Computed values

1. ZrPbF6 (Fm-3m, #225): DD-RSH-CAM calculated E_gap 9.9 eV
2. SrCsAs (P4/nmm, #129): BEEF-vdW calculated E_gap 1.0 eV
3. double perovskite NbAlSr2O6: GW (G0W0 from PBEsol) calculated E_gap 4.9 eV
4. Al2Ga3InSb6 (P3m1, #156): OFR2 (remark: doubtful: the gap is so narrow that the bands may be crossed or inverted) calculated E_gap 0.1 eV
5. AgYSe2 (P3m1, #156): hybrid DFT (HSE06) calculated E_gap 2.5 eV
6. ordered In0.25Al0.75P0.5Sb0.25As0.25 (Amm2, #38), at 6 GPa: hybrid DFT (HSE06) calculated E_gap 0.3 eV
7. BaO (P63/mmc), at 4 GPa: PBEsol+D3(BJ) calculated E_gap 2.2 eV [experiment: BaO (phase not stated) at ambient pressure: band gap = 3.8 eV (123 to 303 K)]
8. AlGa2Sb3 (I-4m2, #119), +3.6% uniaxial strain along [100], other dimensions held: SCAN0 calculated E_gap 1.2 eV
9. delafossite AgInO2 (R-3m), +2% uniaxial strain along [11-20]: hybrid DFT (HSE06) calculated E_gap 1.6 eV [experiment: unstrained AgInO2 (α, delafossite, R-3m): band gap = 1.9 eV]
10. Ga4PtZn3 (P4/mmm, #123): hybrid DFT (HSE06) calculated E_gap 0.0 eV
11. Ca2PoTe (P4/mmm, #123): DD-PBE0 calculated E_gap 2.3 eV
12. ordered Ti0.5Zr0.5Ni (Amm2, #38): DFT (PBEsol) calculated E_gap 0.0 eV
13. PdRuSc2 (Fm-3m, #225): HSE12 calculated E_gap 0.0 eV
14. ordered In0.6Ga0.4N (Imm2, #44): hybrid DFT (HSE06) calculated E_gap 1.2 eV
15. Ga2InAuBa (Imm2, #44), on the lattice of BaZnInGa2: r2SCAN-L calculated E_gap 0.0 eV
16. ordered Sn0.5Ge0.125Si0.375 (R3m, #160): hybrid DFT (HSE06) (remark: doubtful) calculated E_gap 0.3 eV
17. ordered TiSe0.5S0.5 (Imma, #74), on the lattice of Zr2SeS: hybrid DFT (HSE06) calculated E_gap 0.0 eV
18. Cs4Zn4As3P (Imm2): hybrid DFT (HSE06) calculated E_gap 1.1 eV
19. TiSr2O3F2 (P4/nmm, #129): HISS calculated E_gap 4.8 eV [experiment: band gap = 3.36 eV (powder, 295 K, diffuse reflectance)]
20. β1-Cu3Al (Fm-3m), +2% biaxial strain in the (111) plane, other dimensions held: LDA (VWN) calculated E_gap 0.0 eV
21. GeO2 (Pnma, #62): DFT (PBEsol) calculated E_gap 2.5 eV [experiment: GeO2 (rutile, P42/mnm): band gap = 4.68 eV (10 K, optical absorption)]
22. ordered In0.5Al0.5Cl3 (C2, #5): DFT-LDA calculated E_gap 3.6 eV
23. Al3PAsSb (C222, #21), -2% uniaxial strain along [010]: DFT (r2SCAN) calculated E_gap 1.3 eV
24. ordered Na0.5Li0.5CaSb0.5P0.5 (Pm, #6): hybrid DFT (HSE06) calculated E_gap 1.7 eV
25. MgCO3 (P321, #150), +2% uniaxial strain along [0001], other dimensions held: hybrid DFT (HSE06) calculated E_gap 6.9 eV
26. HgCd3SeTe3 (P3m1): hybrid DFT (HSE06) calculated E_gap 0.7 eV
27. Ni5Mo (Cmmm, #65), at 2 GPa: hybrid DFT (HSE06) calculated E_gap 0.0 eV
28. Hg3S2Se (Cmc21, #36), on the lattice of Cd3S2Se: hybrid DFT (HSE06) calculated E_gap 0.3 eV
29. ZrTe2 (R-3m, #166), -2.4% uniaxial strain along [11-20]: HSEsol+SOC calculated E_gap 0.0 eV
30. AlAgTe2 (P-4m2, #115): hybrid DFT (HSE06) calculated E_gap 1.4 eV [experiment: AlAgTe2 (chalcopyrite, I-42d): band gap = 2.27 eV (direct)]
31. Ga2MgO4 (Cmcm, #63): TASK calculated E_gap 4.7 eV
32. ScYO3 (Imma, #74): r2SCAN0 calculated E_gap 6.4 eV [experiment: ScYO3 (phase not stated): band gap = 5.8 eV (film, co-sputtered on Ge)]